Task: estimate the PBE+D3(BJ) result for ordered Sb2Se1.5Te1.5 in C2/m, #12 (3 GPa).
Answer: unit cell dimension a 19.31 Å, unit-cell edge length b 4.089 Å, c-axis lattice parameter 7.005 Å, D_calc 6.686 g/cm^3, average distance from each atom to its closest neighbor 2.857 Å and shortest Te–X distance (X in the first shell) 2.934 Å

Task: estimate the PBEsol result for Ni3CoTi2Si6 in Amm2, #38 (+3% uniaxial deformation along [001], cell otherwise fixed).
Answer: DOS near EF (about ±0.4 eV) 0.340 states/eV per atom and σ_uniaxial (tensile > 0) 6.535 GPa

Task: estimate the PBEsol result for TiHf2Ba3O9 in P4/mmm, #123.
Answer: CBM effective mass 0.69 mₑ

Q: What does r2SCANh give for MnSe2O6 in P2_1/c, #14 (+3% axial strain in the [001] direction)?
A: The theoretical electronic band gap is 2.65 eV.

Task: estimate the PET-OMat-S (machine-learned potential) result for ordered Cd0.2Zn0.8S0.8Te0.1Se0.1 in Pm, #6 (-0.75% axial strain in the [100] direction).
Answer: volume per atom 22.5 Å³/atom

Q: What does PET-OMat-S (machine-learned potential) give for Ti3Ag2La2O10 in I4/mmm, #139?
A: The volume per atom is 12.9 Å³/atom.
Experiment gives it a volume of 12.43 Å³/atom (diffraction).

Task: estimate the PBEsol result for TaYSr2F12 in C222, #21 (remark: doubtful).
Answer: CBM effective mass 8.24 mₑ

Q: What does PBE+U give for Al3CrSr2O8 in P2_1, #4?
A: The ΔEf is -3.16 eV atom⁻¹.

Q: What does LDA give for a 2D sheet of ordered InTe0.5Se0.5 (uniaxial ΔL/L0 = -1% along the in-plane direction orthogonal to a shortest lattice vector)?
A: The energy difference ΔE with respect to the unstrained lattice is 0.601 meV atom⁻¹ and the 2D uniaxial stress σ (positive in tension) is -0.496 N/m.

Task: estimate the SCAN result for BeS2 in Cccm, #66 (under biaxial strain of +3% in the (001) plane).
Answer: volume per atom 21.4 Å³/atom

Task: estimate the r2SCAN result for NbV3C4 in Cmmm, #65.
Answer: ΔEf -0.58 eV atom⁻¹

Task: estimate the PET-OMat-S (machine-learned potential) result for NiPtFeMn in Pmmm, #47 (under biaxial strain of +0.5% in the (001) plane).
Answer: energy difference ΔE with respect to the unstrained lattice 0.417 meV atom⁻¹ and mean in-plane normal stress in the tension-positive convention 0.977 GPa

Task: estimate the PET-OMat-S (machine-learned potential) result for ordered In0.875Ga0.125P0.125Sb0.875 in Cm, #8.
Answer: ΔEf -0.11 eV atom⁻¹

Task: estimate the HSE06@PBE result for ordered In0.25Ga0.25Al0.5N in Pm, #6 (+1.5% uniaxial deformation along [100], cell otherwise fixed).
Answer: theoretical minimum direct band gap 2.716 eV

Task: estimate the PBEsol result for alpha-PbF2 (under biaxial strain of +1% in the (010) plane).
Answer: volume per atom 16.0 Å³/atom
As measured, unstrained PbF2 (Pnma) has a volume of 16.01 Å³/atom (diffraction).

Q: What does PBE+U give for Gd2CaO4 in Fd-3m, #227?
A: The magnetization M is 2.00 μ_B/atom.

Task: estimate the r2SCAN result for CrMoCN in P-6m2 (at 8 GPa).
Answer: DOS near EF (about ±0.2 eV) 0.360 states/eV per atom

Task: estimate the r2SCAN result for V2Pb3MgO9 in Cm, #8.
Answer: magnetization M 0.00 μ_B/atom

Task: estimate the PBEsol result for CuRuTaTi in P4mm, #99.
Answer: Debye temperature from elastic constants 351.4 K

Q: What does PBEsol give for MnPt2Fe in Pmmm, #47?
A: The unit cell dimension a is 2.725 Å, the unit-cell edge length b is 3.664 Å, the c-axis lattice parameter is 5.445 Å, the D_calc is 15.30 g/cm^3, the average distance from each atom to its closest neighbor is 2.655 Å and the shortest Pt–X distance (X in the first shell) is 2.651 Å.

Task: estimate the HSE03 result for LaOF in R-3m, #166 (in the YOF lattice).
Answer: theoretical electronic band gap 5.75 eV

Q: What does PBEsol give for ordered Na0.75Li0.25Cl in P-43m, #215?
A: The shear modulus (VRH average) is 3.49 GPa, the isotropic Young's modulus in the Voigt–Reuss–Hill (VRH) scheme is 9.86 GPa, the c11 is 21.22 GPa, the c12 is 17.94 GPa and the c44 is 5.75 GPa.

Task: estimate the PBEsol result for Cr3WMo2N6 in Cm (-2% uniaxial strain along [010]).
Answer: volume per atom 8.9 Å³/atom

Task: estimate the r2SCAN result for PdSe in P63/mmc.
Answer: volume per atom 18.4 Å³/atom
In experiments on PdSe (P42/mbc), the volume is 19.50 Å³/atom (153 K, diffraction).

Task: estimate the PBE result for TaTiO4 in P-4m2, #115.
Answer: DOS near EF (about ±0.2 eV) 0.714 states/eV per atom, electron spin polarization in an energy window around EF 82.82 % and largest atomic spin magnetic moment 0.694 μ_B

Q: What does PBE give for Ta3Hf2C5 in C2/m, #12?
A: The DOS near EF (about ±0.2 eV) is 0.266 states/eV per atom.

Task: estimate the PBEsol result for SnCuF6 in R-3, #148.
Answer: DOS near EF (about ±0.2 eV) 0.509 states/eV per atom, electron spin polarization in an energy window around EF -100 % and largest atomic spin magnetic moment 0.768 μ_B

Task: estimate the SevenNet-0+D3(BJ) (machine-learned potential) result for NbCuO3 in R-3c, #167.
Answer: B0 210 GPa

Task: estimate the PBEsol result for Zn2Ta in Fd-3m, #227 (+1% uniaxial deformation along [111], cell otherwise fixed).
Answer: DOS(EF) 0.372 states/eV per atom, energy difference ΔE with respect to the unstrained lattice 1.353 meV atom⁻¹ and σ_uniaxial (tensile > 0) 2.989 GPa

Q: What does LDA give for PbFCl in F-43m, #216?
A: The D_calc is 6.644 g/cm^3, the average distance from each atom to its closest neighbor is 2.769 Å, the unit cell dimension a is 6.395 Å and the mean distance d_avg of the 8 nearest atoms from the Pb site is 2.769 Å.
In the lab, PbFCl (tetragonal, P4/nmm) shows a density of 7.05 g/cm³ (298 K).

Task: estimate the MACE-MPA-0 (machine-learned potential) result for FeSi-type CoSi (-1% axial strain in the [001] direction).
Answer: energy difference ΔE with respect to the unstrained lattice 1.116 meV atom⁻¹ and σ_uniaxial (tensile > 0) -3.364 GPa

Q: What does SevenNet-l3i5 (machine-learned potential) give for Pt2Sb in P4/nmm, #129 (remark: without LO-TO splitting)?
A: The ω_max(Γ) is 176 cm-1.